Computed values

| Formula | Space group | System | Functional | Remark | Result | experiment |
|---|---|---|---|---|---|---|
| MnP2SnS6 | C2 | - | LDA | doubtful | average electron effective mass 2.77 mₑ | - |
| Zr2Sc2InGa | P-6m2 | - | PBEsol | doubtful | mean density of states in a window of roughly ±0.4 eV centred on EF 1.347 states/eV per atom | - |
| orthorhombic tridymite (SiO2) | C2221 | - | PBEsol | - | a 4.971 angstrom; lattice constant b 8.843 angstrom; c-axis lattice parameter 8.324 angstrom; ρ 2.181 g/cm^3; mean NN distance 1.625 angstrom; closest atom–atom distance 1.619 angstrom | a = 5.034, b = 8.755, c = 8.212 Å (diffraction, on the paper's own axes), density = 2.26 g/cm³ (α-tridymite) |
| HfTi2N3 | I4/mmm | (110) surface, 4.3 Å film | r²SCAN | - | electron work function 2.41 eV | - |
| Ga2TeSe | - | neutral Te vacancy defect (Vac_Te) (site 3 of 3) in a sheet, periodic cell with 36 atoms | PBE | doubtful | conduction band minimum below the vacuum level 4.13 eV | - |
| hcp yttrium | - | (0001) face, 8.4 Å thick | MEAM (force field) | - | surface energy 1.66 J/m2 | - |
| AlIn3P3As | Amm2 | - | PBEsol | - | E_f -0.27 eV atom⁻¹ | - |
| PdSeS | Pca21 | substitutional P impurity at the S site (P_S), doped with 25% phosphorus | LDA | - | calculated energy gap between occupied and unoccupied states 0.000 eV | - |
| HfTi4N5 | I4/m | (001) face, 6.5 Å thick | r²SCAN | doubtful: it includes the strain energy of another functional's geometry | surface energy 1.52 J/m2 | - |
| Pb6SeSTe4 | Cmmm | - | PBEsol | - | ρ 8.221 g/cm^3; mean NN distance 3.068 angstrom; a 6.323 angstrom; lattice constant b 18.84 angstrom; c-axis lattice parameter 6.324 angstrom; average distance from Se to its 6 nearest neighbors 3.117 angstrom | - |
| Bi2SSeTe | R3m | isolated sheet, 3L | HSE06@PBE | - | calculated lowest direct band-gap energy E_dir 0.508 eV | - |
| InAlO3 | Imma | - | PBE | - | ρ 6.116 g/cm^3; mean NN distance 1.959 angstrom; a 5.309 angstrom; lattice constant b 7.600 angstrom; c-axis lattice parameter 5.109 angstrom; average distance from In to its 5 nearest neighbors 2.202 angstrom | - |